First-principles data

[r2SCAN+rVV10] ordered HgS₀.₅Te₀.₅ [P4̄m2], +1.5% strain applied along the [001] axis: calculated Eg = 0.00 eV
[r2SCANh] Pb2OSe [P-4m2]: calculated Eg = 0.74 eV
[B3LYP] Tl₅RbCl₅Br [Pmmm], -2.4% biaxial strain parallel to (001): calculated Eg = 3.69 eV
[GGA-PBEsol] AuInMn₃O₈ [Cm] (remark: doubtful: the gap is so narrow that the bands may be crossed or inverted): calculated Eg = 0.06 eV
[GGA-PBE] ordered Mg₀.₅Cd₀.₅Cu₂SiSe₄ [Pm]: calculated Eg = 0.76 eV
[GGA-PBE] SnSb₂Te₄, atomically thin sheet: calculated Eg = 0.60 eV
[LDA] Sc₃TlB [Pm3̄m], pressure: 6 GPa: calculated Eg = 0.00 eV
[r2SCAN+rVV10] ordered MoS₀.₇₅Te₁.₂₅ [Pm], +3% biaxial strain parallel to (001): calculated Eg = 0.33 eV
[HSE06@PBE] HfWO₅ [Pmma]: calculated Eg = 1.82 eV
[HSE06@PBE] Mo4S5Se3 [Pm]: calculated Eg = 1.17 eV
[r²SCAN] ordered Si₀.₅Ge₀.₂₅Sn₀.₂₅ [R3m], -1.5% [112̄0] uniaxial strain, lateral dimensions fixed: calculated Eg = 0.00 eV
[GGA-PBE] ordered Hf₀.₅Ti₀.₅NbN₂ [P2/m], (001) biaxial strain, ε∥ = +1.5%, ε⊥ = 0: calculated Eg = 0.00 eV
[GGA-PBEsol] W5Ge4Si6 [Cm], +2% biaxial strain in the (001) plane, other dimensions held: calculated Eg = 0.00 eV
[HSE06@PBE] SrZrO₃ [Imma]: calculated Eg = 5.54 eV
[LDA] ZrSe₂ [P4₂/nmc]: calculated Eg = 0.31 eV [measured: ZrSe2 (P-3m1): band gap = 1.18 eV]
[GW (G0W0 from PBE)] ordered InGa₀.₅Al₀.₅O₃ [P6̄m2]: calculated Eg = 3.50 eV
[r2SCAN+rVV10] ordered Cd₀.₅Hg₀.₅S₀.₅Te₀.₅ [R3m], shear strain of +0.75% between the [11̄00] and [0001] directions: calculated Eg = 0.00 eV
[HSE06@PBE] CdZnSnGeO6 [R3], +3.6% shear strain between [0001] and [1-100] (remark: doubtful: differences from other cells or methods may come from unequal k-meshes, smearings or other settings): calculated Eg = 3.18 eV
[r²SCAN] ordered GaSb₀.₇₅P₀.₂₅ [P4̄3m], +1% biaxial strain parallel to (001) (remark: doubtful: the gap is so narrow that the bands may be crossed or inverted): calculated Eg = 0.12 eV
[PBE0@PBE] GeSb₂SeTe₃, atomically thin sheet, uniaxial strain of +2% parallel to the shortest primitive vector: calculated Eg = 1.50 eV
[HSE06@PBE] Li2GeMoO6 [R-3], at 8 GPa: calculated Eg = 4.16 eV
[HSE06@PBE] ordered AlAs₀.₅Sb₀.₅ [R3m], shear strain of +1.2% between the [0001] and [11̄00] directions: calculated Eg = 1.07 eV
[GGA-PBE] IrCoAl₂ [P4/mmm]: calculated Eg = 0.00 eV
[GGA-PBE] VW₂MoSi₈ [P4/mmm]: calculated Eg = 0.00 eV
[HSE06@PBE] rock-salt LiCl [Fm-3m], -1.6% uniaxial strain along [001]: calculated Eg = 7.91 eV [measured: unstrained LiCl (rock-salt, Fm-3m): band gap = 9.5 eV (approximate)]
[PBE0@PBE] GeSi₂ [Imma], pressure: 1.5 GPa: calculated Eg = 1.60 eV
[HSE06@PBE] WO₂, atomically thin sheet: calculated Eg = 2.16 eV
[revTPSS] ordered Zr₀.₂₅Ti₀.₇₅Si [Pm]: calculated Eg = 0.00 eV
[HSEsol] ordered W₀.₂₅Mo₀.₇₅O₃, atomically thin sheet, uniaxial ΔL/L0 = +1% along the in-plane direction orthogonal to a shortest lattice vector: calculated Eg = 1.06 eV
[GW (G0W0 from LDA)] TiOF₂ [P4/mmm], pressure: 6 GPa (remark: doubtful: the step to a band edge, which was taken from another method's bands, may not hold here): calculated Eg = 4.27 eV [measured: TiOF2 (cubic, Pm-3m) at ambient pressure: band gap = 2.97 eV (powder, UV-Vis diffuse reflectance)]
[GGA-PBE] ordered In₀.₃₇₅Ga₀.₃₇₅Al₀.₂₅N [P3m1]: calculated Eg = 0.45 eV
[HSE06@PBE] SbTaBr₈ [P2/m]: calculated Eg = 1.16 eV